PdAsSe4 [P2/m]
functional: r²SCAN+rVV10
remark: metallic, and in good metals electrons carry most of the heat
K/G: 1.93
longitudinal speed of sound: 3.36 km s⁻¹
transverse acoustic velocity: 1.86 km s⁻¹
average speed of sound: 2.07 km s⁻¹
θ_Debye: 220 K
minimum lattice thermal conductivity κ_min: 0.50 W/m·K

orthorhombic FeCoSb4O12 [Cmmm, No. 65]
functional: r²SCAN+U
K/G: 2.01
longitudinal speed of sound: 7.15 km s⁻¹
transverse acoustic velocity: 3.91 km s⁻¹
average speed of sound: 4.36 km s⁻¹
θ_Debye: 577 K
minimum lattice thermal conductivity κ_min: 1.6 W/m·K

C16 RhZr2
functional: r2SCAN
remark: metallic, and in good metals electrons carry most of the heat
K/G: 14.0
longitudinal speed of sound: 4.09 km s⁻¹
transverse acoustic velocity: 1.04 km s⁻¹
average speed of sound: 1.19 km s⁻¹
θ_Debye: 131 K
minimum lattice thermal conductivity κ_min: 0.47 W/m·K
measured: Debye temperature 212 K (calorimetric)

hexagonal Ti5Si3N [P6_3/mcm, No. 193]
functional: r2SCAN
remark: metallic, and in good metals electrons carry most of the heat
K/G: 1.32
longitudinal speed of sound: 8.68 km s⁻¹
transverse acoustic velocity: 5.33 km s⁻¹
average speed of sound: 5.88 km s⁻¹
θ_Debye: 734 K
minimum lattice thermal conductivity κ_min: 1.9 W/m·K

tetragonal PtZrHf2 [P4/mmm, No. 123]
functional: r2SCAN
remark: metallic, and in good metals electrons carry most of the heat
K/G: 2.23
longitudinal speed of sound: 3.99 km s⁻¹
transverse acoustic velocity: 2.12 km s⁻¹
average speed of sound: 2.36 km s⁻¹
θ_Debye: 259 K
minimum lattice thermal conductivity κ_min: 0.62 W/m·K

Ca3MnO4 [Pmmm]
functional: r²SCAN+U
K/G: 1.62
longitudinal speed of sound: 7.75 km s⁻¹
transverse acoustic velocity: 4.51 km s⁻¹
average speed of sound: 5.01 km s⁻¹
θ_Debye: 633 K
minimum lattice thermal conductivity κ_min: 1.7 W/m·K

YCoAl11 [C2/m]
functional: r2SCAN
remark: metallic, and in good metals electrons carry most of the heat
K/G: 2.24
longitudinal speed of sound: 6.67 km s⁻¹
transverse acoustic velocity: 3.53 km s⁻¹
average speed of sound: 3.95 km s⁻¹
θ_Debye: 464 K
minimum lattice thermal conductivity κ_min: 1.2 W/m·K

La6Ge2SbSe3 [C2/m]
functional: r²SCAN+rVV10
remark: metallic, and in good metals electrons carry most of the heat
K/G: 1.70
longitudinal speed of sound: 4.34 km s⁻¹
transverse acoustic velocity: 2.49 km s⁻¹
average speed of sound: 2.77 km s⁻¹
θ_Debye: 264 K
minimum lattice thermal conductivity κ_min: 0.53 W/m·K

huntite-type neodymium aluminium borate
functional: r2SCAN
K/G: 2.32
longitudinal speed of sound: 8.73 km s⁻¹
transverse acoustic velocity: 4.57 km s⁻¹
average speed of sound: 5.11 km s⁻¹
θ_Debye: 726 K
minimum lattice thermal conductivity κ_min: 2.3 W/m·K

trigonal BiScP2O8 [P-3m1, No. 164]
functional: r2SCAN
K/G: 2.73
longitudinal speed of sound: 6.28 km s⁻¹
transverse acoustic velocity: 3.11 km s⁻¹
average speed of sound: 3.49 km s⁻¹
θ_Debye: 442 K
minimum lattice thermal conductivity κ_min: 1.3 W/m·K

cubic BaCl2 [Fm-3m]
functional: r²SCAN+rVV10
K/G: 2.57
longitudinal speed of sound: 3.83 km s⁻¹
transverse acoustic velocity: 1.94 km s⁻¹
average speed of sound: 2.17 km s⁻¹
θ_Debye: 203 K
minimum lattice thermal conductivity κ_min: 0.42 W/m·K

orthorhombic Zn3Ca4Si [Pmm2, No. 25]
functional: r2SCAN
remark: metallic, and in good metals electrons carry most of the heat
K/G: 1.66
longitudinal speed of sound: 4.77 km s⁻¹
transverse acoustic velocity: 2.75 km s⁻¹
average speed of sound: 3.06 km s⁻¹
θ_Debye: 308 K
minimum lattice thermal conductivity κ_min: 0.66 W/m·K

tetragonal AlFe2 [I4/mmm, No. 139]
functional: r2SCAN
remark: metallic, and in good metals electrons carry most of the heat
K/G: 2.08
longitudinal speed of sound: 6.29 km s⁻¹
transverse acoustic velocity: 3.40 km s⁻¹
average speed of sound: 3.80 km s⁻¹
θ_Debye: 488 K
minimum lattice thermal conductivity κ_min: 1.4 W/m·K

orthorhombic Nb2Rb4OS10 [Pca2_1, No. 29]
functional: r²SCAN+rVV10
K/G: 2.18
longitudinal speed of sound: 3.22 km s⁻¹
transverse acoustic velocity: 1.72 km s⁻¹
average speed of sound: 1.92 km s⁻¹
θ_Debye: 192 K
minimum lattice thermal conductivity κ_min: 0.42 W/m·K

monoclinic ZrSc2YAs4 [P2/m, No. 10]
functional: r2SCAN
remark: metallic, and in good metals electrons carry most of the heat
K/G: 1.49
longitudinal speed of sound: 5.76 km s⁻¹
transverse acoustic velocity: 3.43 km s⁻¹
average speed of sound: 3.80 km s⁻¹
θ_Debye: 408 K
minimum lattice thermal conductivity κ_min: 0.91 W/m·K

tetragonal CuPd4Ca2Sb3 [P-4m2, No. 115]
functional: r2SCAN
remark: metallic, and in good metals electrons carry most of the heat
K/G: 5.61
longitudinal speed of sound: 3.91 km s⁻¹
transverse acoustic velocity: 1.48 km s⁻¹
average speed of sound: 1.68 km s⁻¹
θ_Debye: 181 K
minimum lattice thermal conductivity κ_min: 0.50 W/m·K

In(TeO3)F [P21/c]
functional: r²SCAN+rVV10
K/G: 1.82
longitudinal speed of sound: 3.38 km s⁻¹
transverse acoustic velocity: 1.90 km s⁻¹
average speed of sound: 2.12 km s⁻¹
θ_Debye: 260 K
minimum lattice thermal conductivity κ_min: 0.68 W/m·K

cubic PdZrMg2 [F-43m, No. 216]
functional: r2SCAN
remark: metallic, and in good metals electrons carry most of the heat
K/G: 2.11
longitudinal speed of sound: 5.19 km s⁻¹
transverse acoustic velocity: 2.80 km s⁻¹
average speed of sound: 3.12 km s⁻¹
θ_Debye: 351 K
minimum lattice thermal conductivity κ_min: 0.86 W/m·K

NiCr2S4 [C2/m]
functional: r2SCAN
K/G: 1.49
longitudinal speed of sound: 6.00 km s⁻¹
transverse acoustic velocity: 3.57 km s⁻¹
average speed of sound: 3.95 km s⁻¹
θ_Debye: 466 K
minimum lattice thermal conductivity κ_min: 1.1 W/m·K

orthorhombic InCo2Mg2 [Immm, No. 71]
functional: r2SCAN
remark: metallic, and in good metals electrons carry most of the heat
K/G: 3.66
longitudinal speed of sound: 4.37 km s⁻¹
transverse acoustic velocity: 1.96 km s⁻¹
average speed of sound: 2.21 km s⁻¹
θ_Debye: 256 K
minimum lattice thermal conductivity κ_min: 0.70 W/m·K

BaSr2In6O12 [P-6]
functional: r2SCAN
K/G: 2.21
longitudinal speed of sound: 5.75 km s⁻¹
transverse acoustic velocity: 3.06 km s⁻¹
average speed of sound: 3.41 km s⁻¹
θ_Debye: 425 K
minimum lattice thermal conductivity κ_min: 1.2 W/m·K

V5Ga4 [P63/mcm]
functional: r2SCAN
remark: metallic, and in good metals electrons carry most of the heat
K/G: 1.16
longitudinal speed of sound: 5.69 km s⁻¹
transverse acoustic velocity: 3.60 km s⁻¹
average speed of sound: 3.97 km s⁻¹
θ_Debye: 486 K
minimum lattice thermal conductivity κ_min: 1.2 W/m·K

monoclinic AlPtTe4 [C2/m, No. 12]
functional: r²SCAN+rVV10
remark: metallic, and in good metals electrons carry most of the heat
K/G: 2.53
longitudinal speed of sound: 3.14 km s⁻¹
transverse acoustic velocity: 1.60 km s⁻¹
average speed of sound: 1.79 km s⁻¹
θ_Debye: 180 K
minimum lattice thermal conductivity κ_min: 0.40 W/m·K

tetragonal IrMgSr2O6 [I4/m, No. 87]
functional: r2SCAN
K/G: 2.64
longitudinal speed of sound: 5.68 km s⁻¹
transverse acoustic velocity: 2.85 km s⁻¹
average speed of sound: 3.19 km s⁻¹
θ_Debye: 413 K
minimum lattice thermal conductivity κ_min: 1.2 W/m·K

FeCo4Pt3 [Immm]
functional: r2SCAN
remark: metallic, and in good metals electrons carry most of the heat
K/G: 2.38
longitudinal speed of sound: 4.96 km s⁻¹
transverse acoustic velocity: 2.57 km s⁻¹
average speed of sound: 2.88 km s⁻¹
θ_Debye: 366 K
minimum lattice thermal conductivity κ_min: 1.0 W/m·K

stannite-type CZGeSe
functional: r2SCAN
K/G: 2.26
longitudinal speed of sound: 4.42 km s⁻¹
transverse acoustic velocity: 2.33 km s⁻¹
average speed of sound: 2.61 km s⁻¹
θ_Debye: 278 K
minimum lattice thermal conductivity κ_min: 0.65 W/m·K
measured: Debye temperature 260 K (polycrystal, from elastic constants, from ultrasonic pulse-echo speeds of sound)

monoclinic Ba6Te2Se3S [C2/m, No. 12]
functional: r²SCAN+rVV10
K/G: 1.73
longitudinal speed of sound: 3.69 km s⁻¹
transverse acoustic velocity: 2.11 km s⁻¹
average speed of sound: 2.34 km s⁻¹
θ_Debye: 208 K
minimum lattice thermal conductivity κ_min: 0.39 W/m·K

Cu3Mn2F12·12H2O [P-1]
functional: r²SCAN+U
K/G: 2.27
longitudinal speed of sound: 4.61 km s⁻¹
transverse acoustic velocity: 2.43 km s⁻¹
average speed of sound: 2.72 km s⁻¹
θ_Debye: 395 K
minimum lattice thermal conductivity κ_min: 1.3 W/m·K

trigonal PdZnTeO6 [P-31c, No. 163]
functional: r2SCAN
K/G: 2.34
longitudinal speed of sound: 5.96 km s⁻¹
transverse acoustic velocity: 3.11 km s⁻¹
average speed of sound: 3.48 km s⁻¹
θ_Debye: 463 K
minimum lattice thermal conductivity κ_min: 1.4 W/m·K

tetragonal Sn6Ru4Ce [I-42m, No. 121]
functional: r2SCAN
K/G: 1.88
longitudinal speed of sound: 4.91 km s⁻¹
transverse acoustic velocity: 2.74 km s⁻¹
average speed of sound: 3.05 km s⁻¹
θ_Debye: 328 K
minimum lattice thermal conductivity κ_min: 0.76 W/m·K
measured: Debye temperature 250 K

tetragonal In5Mg3Ba2 [P-4m2, No. 115]
functional: r2SCAN
remark: metallic, and in good metals electrons carry most of the heat
K/G: 1.47
longitudinal speed of sound: 3.75 km s⁻¹
transverse acoustic velocity: 2.24 km s⁻¹
average speed of sound: 2.48 km s⁻¹
θ_Debye: 238 K
minimum lattice thermal conductivity κ_min: 0.48 W/m·K

monoclinic ScAuCaTe3 [P2_1/m, No. 11]
functional: r²SCAN+rVV10
K/G: 2.10
longitudinal speed of sound: 3.33 km s⁻¹
transverse acoustic velocity: 1.80 km s⁻¹
average speed of sound: 2.01 km s⁻¹
θ_Debye: 198 K
minimum lattice thermal conductivity κ_min: 0.42 W/m·K